Calculated properties

PBEsol run on rock-salt NSc in Fm3̄m, cubic finished: volume = 11.1 Å³ per atom [measured: volume 11.39 Å³/atom (diffraction)]
WC run on Ca₃Pb in Pm3̄m, cubic, +2% equibiaxial strain in (110) finished: computed band gap = 0.00 eV
SCAN run on As₂GaIn₂P in Cm, monoclinic (remark: doubtful: it includes the strain energy of another functional's geometry) finished: enthalpy of formation = -0.35 eV per atom
PET-OMat-S (machine-learned potential) run on NbS₂, free-standing 2D crystal, cell parameters taken from VS₂ finished: lowest zone-center optical phonon frequency (negative if imaginary) = 227.9 cm^-1
PBE+D4 run on beta-In₂Se₃ (remark: doubtful) finished: DOS near E_F (about ±0.2 eV) = 0.102 states/eV per atom
AM05 run on ordered Hf₀.₅Zr₀.₅O₂ in P4̄m2, tetragonal finished: computed minimum direct band gap = 4.229 eV
PET-MAD-S 1.6 (machine-learned potential) run on Mo3ReSe8 in Pmm2 (remark: doubtful: it includes the strain energy of another functional's geometry) finished: enthalpy of formation = -0.61 eV per atom
rVV10 run on ordered W₀.₅Mo₀.₅SSe in Cm, monoclinic, uniaxial ε_[001] = +3.6%, ε_⊥ = 0 finished: average electron effective mass = 0.79 m_0
PBE run on InGaSe2, sheet finished: computed band gap = 1.43 eV
LDA run on AlCNb₂ MAX phase, at 12 GPa finished: computed band gap = 0.00 eV [measured: AlCNb2 (P63/mmc) at ambient pressure: band gap 0 eV (a metal, no gap)]
PBE run on Al₂Mo in P4/mmm, tetragonal, -0.75% equibiaxial strain in (001) finished: lattice parameter along the a axis = 4.529 Å, lattice parameter c = 2.771 Å, density ρ = 4.379 g/cc, average distance from each atom to its closest neighbor = 2.655 Å, min. Mo–1NN distance = 2.655 Å, d_max from Mo to its first coordination shell = 2.771 Å
PBEsol run on Na6MnCl8 in Fm-3m, -1.5% uniaxial strain along [110] (remark: doubtful) finished: hole effective mass (harmonic mean over directions) = 3.678 m_0